DFT results

Lu$_7$CsSe$_{11}$ (Cmce, orthorhombic); r²SCAN+D4; formation energy: -2.09 eV/atom
Bi7O5F11 (C2); r²SCAN0 (remark: it relaxed far from the starting structure); calculated least direct gap: 6.49 eV [lab value: band gap = 4.05 eV (UV-vis diffuse reflectance)]
CdI2-type CoBr$_2$; RPBE; lattice constant a: 3.834 Å; lattice constant c: 7.741 Å [lab value: a = 3.69 Å]
rock salt KBr; B3LYP; calculated band gap: 5.72 eV [lab value: band gap = 7.4 eV]